First-principles data

Crystal  Symmetry  Case  Method  Remark  Result  experiment
monoclinic BaAs2O6  No. 15  -  DFT-HSE06  -  calculated direct band gap 5.00 eV; bandgap calculated with spin–orbit coupling (SOC) 5.00 eV  -
double perovskite MoMgBa2O6  -  -  DFT-HSE06  -  calculated E_gap 3.5 eV  band gap 2.7 eV (powder, diffuse reflectance)
ZrGeO3  R-3  temperature: 300  HSE06+D3  -  phonon thermal conductivity along c at 300 K from Boltzmann transport calculations with the HSE06 hybrid functional 2.10 W/mK  -
trigonal Be2MgAs2  No. 164  -  DFT-r2SCAN  -  electron-phonon coupling strength calculated with r2SCAN at a hole concentration of 0.1 per atom 0.37; logarithmic average phonon frequency ω_log at 0.1 holes per atom in r2SCAN 24.4 meV; r2SCAN superconducting transition temperature from anisotropic theory with 0.1 holes per atom 0.6 K; r2SCAN superconducting transition temperature at a doping of 0.1 holes per atom 0.6 K  -
orthorhombic SnCaSr  No. 62  -  G0W0@r2SCAN, with spin-orbit coupling where it matters, averaged at 300 K, over all directions  -  average hole effective mass (G0W0) 0.483 m_e  -
tetragonal BeZn3Te4  No. 121  temperature: 900, bands: hse06, carriers: electrons, doping: 19  phonons at Γ and the response to a field (r2SCAN+rVV10)  -  DC dielectric constant specified in the AMSET settings 9.9; effective polar optical phonon energy ħω_po 27 meV  -
monoclinic aluminium chloride (AlCl3)  No. 12  (111) face  r2SCAN+rVV10  -  surface energy per unit area 0.1 J/m2  -
tetragonal InBa2O3Cl  No. 129  -  r2SCAN+rVV10  -  total magnetic moment per atom 0.0 μB/atom  -
trigonal Bi4SnPo7  No. 164  -  DFT-HSE06  without spin-orbit coupling  calculated E_gap 0.1 eV  -
cubic TlZr3N  No. 221  -  DFT-r2SCAN  -  formation enthalpy -0.8 eV per atom  -
tetragonal Ni4Fe5  No. 139  -  DFT-r2SCAN  -  bulk modulus B 192 GPa  -
enargite-type copper thiophosphate  -  -  DFT-r2SCAN  -  formation enthalpy -0.4 eV per atom  -
chalcopyrite ZnGeP2  I-42d  -  HSE06+D3  -  formation enthalpy -0.3 eV per atom  formation enthalpy -96.7 kJ/mol, or -0.251 eV/atom
tetragonal Ga4HgAs4S  No. 82  carriers: electrons  DFT-HSE06  -  HSE06 electron effective mass along the lightest direction 0.06 m_e; largest principal electron effective mass (HSE06) 0.07 m_e; assured HSE06 electron DOS effective mass 0.06 m_e; n-type Fermi surface complexity factor N_v*K* from HSE06 0.9; assured n-type complexity factor calculated with the HSE06 hybrid functional 0.9; min[E_CB2(k) − E_CB1(k)] for k near the CBM (HSE06) 2.94 eV  -
orthorhombic arsenic pentaselenide (As2Se5)  No. 43  -  a fit to the RPA's screening (on r2SCAN's bands)  -  inverse screening length 1.11 Å⁻¹  -
monoclinic Fe6Ge5(001)  No. 12  -  DFT-r2SCAN  -  surface energy per unit area 1.3 J/m2  -
monoclinic Hf2Y3N4(001)  No. 12  -  DFT-r2SCAN  -  electron work function 3.8 eV  -
Ag2BeSnS4  I-4  -  DFT-r2SCAN  -  atomic volume 21 Å3/atom  -
orthorhombic Al2InN3  No. 36  -  DFT-r2SCAN  -  a-axis lattice thermal conductivity at 300 K (r2SCAN, phonon BTE) 61.09 W/mK; lattice thermal cond. κ_latt ∥ b (T = 300 K, r2SCAN, Boltzmann eq.) 65.11 W/mK; lattice thermal conductivity along the c axis at 300 K (BTE, r2SCAN) 64.85 W/mK; cutoff MFP giving half of the total lattice thermal conductivity at 300 K by the BTE with the r2SCAN meta-GGA 784.2 nm; κ_L (avg., isotopically pure, 300 K, r2SCAN-BTE) 63.88 W/mK; Γ_4ph/Γ_total of heat-carrying phonons at 300 K (r2SCAN, BTE) 2.8 %  -
tetragonal ReNb4Ta4  No. 139  -  the Boltzmann equation for a metal (on r2SCAN's electron-phonon coupling, with PBEsol's spin-orbit correction)  -  electron mean free path λ at 300 K (r2SCAN, with any SOC correction) 3.2 nm; r2SCAN electron-phonon resistivity at 300 K, SOC-corrected where applicable 28.09 μΩ·cm; r2SCAN resistivity of a square wire of width 8 nm at 300 K, including any spin-orbit correction 20.5 μΩ·cm; electron Drude lifetime τ_D at T = 300 K from r2SCAN, with spin–orbit correction if any 5.7 fs; ρ_max/ρ_min over crystal directions 2.77; phonon contribution to the resistivity at T = 300 K along the best-conducting axis 16.13 μΩ·cm  -
BiSb3S6  P21/m  donors: 5, acceptors: 5, bias: 0.3  HSE06 with spin-orbit coupling  -  calculated minimum direct gap minus fundamental gap 0.00 eV; DOS effective mass of electrons in the n region 1.11 m_e  -
tetragonal Cu2YGe2  No. 139  -  r2SCAN with the coupling to phonons  -  electronic specific heat coefficient γ calculated with r2SCAN 3.50 mJ/(mol K²)  -
CdInPSe  R3m  -  DFT-r2SCAN  -  maximum directional lattice thermal conductivity at 300 K from the Boltzmann transport equation with r2SCAN 11.08 W/mK  -
orthorhombic Ni4Sc3Ge2Si2  No. 71  -  DFT-r2SCAN  -  formation enthalpy -0.9 eV per atom  -
monoclinic Sn2Zn2SbP3(110)  No. 5  -  r2SCAN+rVV10  may be polar  surface energy per unit area 0.8 J/m2  -
tetragonal InAg2BS4  No. 82  -  r2SCAN+rVV10  -  shear modulus μ 12 GPa; Young's modulus E 35 GPa  -
monoclinic Ti3Ca2O8  No. 12  temperature: 300, grain: 20  Boltzmann equation in PET-MAD, on a structure that the potential relaxed and DFT didn't  -  direction-averaged lattice thermal conductivity at 300 K from the phonon BTE with a machine-learning interatomic potential 3.42 W/mK; BTE-calculated κ_latt in the direction of easiest heat flow at 300 K (ML interatomic potential) 3.88 W/mK; lattice thermal conductivity along the least conductive direction at 300 K (BTE, machine-learned potential) 2.75 W/mK; lattice thermal conductivity anisotropy ratio κ_max/κ_min at 300 K (BTE, machine-learned potential) 1.41; average isotopically pure lattice thermal conductivity at 300 K (BTE, machine-learning potential) 3.43 W/mK; phonon ⟨Γ/ω⟩ at 300 K (MLIP, BTE) 6.17 %  -
orthorhombic GaY3O6  No. 36  temperature: 300, mass of: Ga, mass: 129.0  Boltzmann equation in r2SCAN, with Ga's mass set to 129  -  orientation-averaged phonon thermal conductivity at 300 K from the Boltzmann transport equation using r²SCAN and a modified mass for one element 5.42 W/mK; lattice thermal conductivity along the most conductive direction at 300 K (BTE, r2SCAN, atomic mass of one element changed) 6.58 W/mK; minimum over directions of the lattice thermal conductivity κ_l at 300 K from r2SCAN Boltzmann transport with mass substitution on one element 4.18 W/mK; lattice thermal conductivity anisotropy κ_max/κ_min at 300 K with one element's mass changed (BTE, r2SCAN) 1.58; direction-averaged κ_L at 300 K without isotope scattering (r2SCAN phonon BTE, modified atomic mass for one element) 5.44 W/mK; average frequency-normalised phonon broadening at 300 K from Boltzmann transport in r2SCAN with a modified mass for one element 1.81 %  -
monoclinic gallium niobate (GaNbO4)  No. 12  -  DFT-r2SCAN  -  shear modulus μ 67 GPa; Young's modulus E 180 GPa  -
triclinic ZrCaGeO5  No. 2  -  DFT-r2SCAN  -  bulk modulus B 111 GPa  -
monoclinic Cu2Te3  No. 12  -  r2SCAN+rVV10  -  volumetric mass density 7.39 g/cm^3; formation energy with respect to competing phases 54 meV/atom; cohesion energy 3.16 eV per atom; electronic density of states at the Fermi level N(E_F) 0.38 per eV per atom  -
tetragonal SnAu4O4  No. 86  -  AMSET without the carriers' screening of phonons (r2SCAN's bands fitted to HSE06's, with spin-orbit coupling)  -  μ_p at 600 K from AMSET 4 cm²/(V s); AMSET power factor S²σ at optimal hole doping at 600 K 7.5 μW/(cm K²); AMSET-predicted Seebeck coefficient α at n_h = 10¹⁹ cm⁻³ and T = 600 K 517 μV K⁻¹; figure of merit zT at 600 K and optimal hole doping, using an assumed value of κ_l 0.37; second-best-axis μ_p at 600 K computed with AMSET 5 cm²/(V s); hole POP scattering rate at 600 K (undoped crystal) 140.4 per ps  -